Computed values

We ran HSE06 on monoclinic lanthanum oxyorthosilicate and found that its N$_{v}$*K* (electrons, HSE06) is 0.9, its HSE06 conduction-band effective mass in the light-mass direction is 0.70 mₑ, its HSE06 electron effective mass along the heaviest direction is 1.06 mₑ, its HSE06 minimum direct CB1–CB2 splitting near the CBM is 0.32 eV, its assured N$_{v}$*K* for electrons (HSE06) is 0.9 and its assured m*$_{DOS}$,e (HSE06) is 0.79 mₑ. When the (010) surface of Ag2CdSnSe3S (space group Cm) is calculated with r2SCAN, the r²SCAN adsorption energy E$_{ads}$ of molecularly adsorbed H$_{2}$ is -0.08 eV. When monoclinic Hf$_{8}$ON$_{2}$ (space group C2/m) is calculated with r2SCAN, the magnetic moment is 0.00 μB per atom. We ran r2SCAN on tetragonal HfNiRh$_{2}$ (space group P4/mmm) and found that its calculated density is 12.83 g/cm3, its formation energy with respect to competing phases is 1 meV atom⁻¹ and its electronic density of states at the Fermi level N(E$_{F}$) is 0.75 per eV per atom. When the (001) surface of ScSCl (space group Pmmn) is calculated with r2SCAN+rVV10, the EA (semi-local DFT) is 4.78 eV and the ionization potential (semilocal DFT) is 7.09 eV. We ran r2SCAN on orthorhombic NaNd(CO$_{3}$)$_{2}$ (space group Pmc2$_{1}$) and found that its hole self-trapping energy is 1.13 eV and its depth of the hole polaron level is 2.81 eV. When rhombohedral Cd$_{4}$ZnS$_{5}$ (space group R3m) is calculated with HSE06 with spin-orbit coupling where it matters, averaged at 300 K, over all directions, the average hole effective mass (HSE06) is 1.12 mₑ. When Ca7MgV8O16 (space group C2/m) (window: 50 270) is calculated with HSE06, the ν of the strongest IR band within 50–270 cm⁻¹ at the HSE06 level is 217 cm^-1, the integrated intensity of the most intense IR peak in the 50–270 cm⁻¹ region calculated with HSE06 is 253 km/mol per formula unit, the HSE06 integrated infrared intensity per unit volume over the 50–270 cm⁻¹ region is 2.32 km/mol per Å³, the intensity of the strongest IR band between 50 and 270 cm⁻¹ relative to the total intensity of the whole IR spectrum (HSE06) is 1 % and the HSE06 maximum zone-center phonon frequency without the non-analytical term correction is 548 cm^-1. We ran r2SCAN on Ba2Cu2ZrSe5 (space group C2/m) and found that its bulk modulus B is 50 GPa. We ran r2SCAN+rVV10 on InAlO2 (space group R-3m) and found that its shear modulus is 103 GPa and its E-modulus is 258 GPa. We ran G0W0 from HSE06 with spin-orbit coupling on rhombohedral In$_{6}$SnBr$_{8}$ (space group R$\bar{3}$) (start: HSE06) and found that its calculated band gap E$_{g}$ is 3.60 eV. We ran G0W0 from r2SCAN on orthorhombic RaSiO$_{3}$ (space group P2$_{1}$2$_{1}$2$_{1}$) and found that its calculated E$_{g}$^G₀W₀ is 6.91 eV. We ran r2SCAN on orthorhombic Y$_{5}$Ge$_{4}$ (space group Cmce) and found that its mean E$_{vac}$ for a set of vacancies is 1.58 eV. We ran r2SCAN on the (010) surface of Ba2CrN3 (space group Cmce) and found that its E$_{ads}$(S) from r2SCAN is -2.47 eV. We ran r2SCAN on orthorhombic TiGeO$_{4}$ (space group Cmmm) and found that its calculated density is 5.15 g/cm3, its formation energy with respect to competing phases is 14 meV atom⁻¹ and its cohesive energy per atom is 5.85 eV/atom. When the (100) surface of HfTiN (space group Cmmm) is calculated with r2SCAN, the r²SCAN adsorption energy E$_{ads}$ of molecularly adsorbed CO$_{2}$ is -3.15 eV. We ran r2SCAN on trigonal CaZn$_{2}$F$_{6}$ (space group P$\bar{3}$1m) and found that its bulk modulus B is 84 GPa. We ran r2SCAN on tetragonal CdZnS$_{2}$(100) (space group P$\bar{4}$m2) and found that its surface energy per unit area is 0.49 J/m^2. We ran r2SCAN on the (130) surface of Zr3ZnO (space group Cmcm) and found that its work function Φ is 3.71 eV. We ran r2SCAN on triclinic Sr$_{20}$Ta$_{8}$O$_{39}$ (space group P1) (remark: the magnetic order is undecided) and found that its magnetic moment is 0.00 μB per atom. When HfSe2S (space group P21/m) is calculated with HSE06, the calculated E$_{g}$ (direct) is 1.36 eV. When rhombohedral CaPbSe$_{2}$ (space group R$\bar{3}$m) is calculated with r2SCAN+rVV10, the shear modulus is 32 GPa and the E-modulus is 80 GPa. We ran r2SCAN+D4 on rhombohedral Sb$_{2}$Te$_{2}$S (space group R$\bar{3}$m) and found that its calculated density is 5.84 g/cm3 and its formation energy with respect to competing phases is 6 meV atom⁻¹. When Mo12N8F (space group Cm) (no spin) is calculated with r2SCAN, the ΔH$_{f}$ is -0.44 eV/atom. When an interstitial potassium atom (K$_{\mathrm{i}}$) in delafossite copper aluminum oxide (space group R$\bar{3}$m) is calculated with a hydrogen-like model (on r2SCAN's band mass) (remark: a hydrogen-like estimate), the donor ionization energy ΔE$_{D}$ from the conduction band edge is 0.12 eV and the depth of the defect's deepest level from the nearer band edge is 0.12 eV. When tetragonal Cu$_{2}$InGaS$_{4}$ (space group I$\bar{4}$) is calculated with r2SCAN, the shear modulus is 32 GPa and the E-modulus is 85 GPa. When tetragonal TiWCu(103) (space group P4/nmm) is calculated with r2SCAN, the surface energy per unit area is 2.60 J/m^2. We ran r2SCAN linear response on fct iron platinum (transition: Curie) and found that its mean-field T$_{C}$ from linear-response exchange parameters is 1145 K, its paramagnetic Curie temperature θ$_{p}$ from linear-response theory is 1145 K and its energy width of the spin-wave dispersion from a linear-response (LR) calculation is 339 meV. We ran r2SCAN+rVV10 on monoclinic AgAsSe$_{3}$F$_{6}$(131) (space group C2/m) and found that its surface energy per unit area is 0.29 J/m^2. When orthorhombic FeSn$_{15}$Te$_{16}$ (space group Fmm2) is calculated with r2SCAN+rVV10, the largest atomic magnetic moment is 3.42 Bohr magnetons, the μ_0M_s is 0.00 T, the magnitude of the spin polarization at the Fermi level is 0.00 % and the energy by which FM order is favored over the best competing order is -11 meV per magnetic atom. In the lab, SmTiGe (I4/mmm) shows a volume of 21.49 Å³/atom (diffraction). When tetragonal SmTiGe (space group I4/mmm) (spin polarization neglected) is calculated with r2SCAN, the mean atomic volume is 21.9 Å3/atom. When interstitial N in Zr2AlN (space group P63/mmc) is calculated with r2SCAN, the E$_{bind}$ (single N interstitial) is 1.81 eV, the ΔV on adding one N atom is 3.2 Å^3 and the net cell magnetic moment change ΔM for one added N atom is 0.00 Bohr magnetons.